Simulation summary

r²SCAN+D4 run on rhombohedral BiCdGaSe (R3m) finished: cell volume per atom = 30.0 Å^3/atom
r²SCAN+rVV10 run on triclinic Ag3AlP2 (P1) finished: cell volume per atom = 18.7 Å^3/atom
DFT-r2SCAN run on orthorhombic Fe5Si3 (Cmmm), nonmagnetic calculation finished: cell volume per atom = 10.2 Å^3/atom; vs measured: Fe5Si3 (P63/mcm): volume = 11.58 Å³/atom (diffraction)
DFT-r2SCAN run on orthorhombic Ca3Ru (Pnma) finished: cell volume per atom = 28.7 Å^3/atom
r²SCAN+rVV10 run on Pt2GaSe5F (Pm) finished: cell volume per atom = 22.1 Å^3/atom
DFT-r2SCAN run on Sr3RuO5 (P4/nbm) finished: cell volume per atom = 14.7 Å^3/atom
DFT-r2SCAN run on rhombohedral Gd2HfO8U (R-3m) finished: cell volume per atom = 12.5 Å^3/atom
DFT-r2SCAN run on monoclinic N4Nb5 (Cm) finished: cell volume per atom = 12.3 Å^3/atom